Calculated properties

cubic TiMo3 intermetallic (space group Pm-3n)
functional: EAM (force field)
volume: 16.4 Å³ per atom

Cs2Ba3Sr3 (space group R3m)
functional: DFT-PBE
lattice constant a: 7.235 Å
lattice constant c: 35.48 Å
density: 2.913 g/cm³
mean distance to the nearest neighbour: 4.412 Å

Ta2CS (space group Amm2)
functional: MACE-MPA-0 (machine-learned potential)
formation energy: -0.29 eV per atom

trigonal W3Re7 intermetallic (space group P3m1)
functional: MACE-MPA-0 (machine-learned potential)
lowest optical phonon at the zone centre (negative if imaginary): -33.55 cm⁻¹

trigonal Cd4Hg2S3Se3 (space group P3m1)
functional: revTPSS
remark: doubtful: it includes the strain energy of another functional's geometry
formation energy: -0.40 eV per atom

tetragonal hafnium zirconium titanium oxide HfZr2TiO8 (space group I-4)
functional: DFT-PBE
mean electron effective mass: 2.72 electron masses

tetrataenite (NiFe), +2% uniaxial strain along [001]
functional: DFT-PBEsol
net magnetic moment: 1.58 μB per atom
experiment: unstrained NiFe (alloy, Fm-3m): saturation moment per atom 1.64 μB (magnetic induction)

trigonal ordered Sc0.25Al0.75N (space group P3m1), on the lattice of GaAl3N4
functional: DFT-PBE
mean electron effective mass: 0.94 electron masses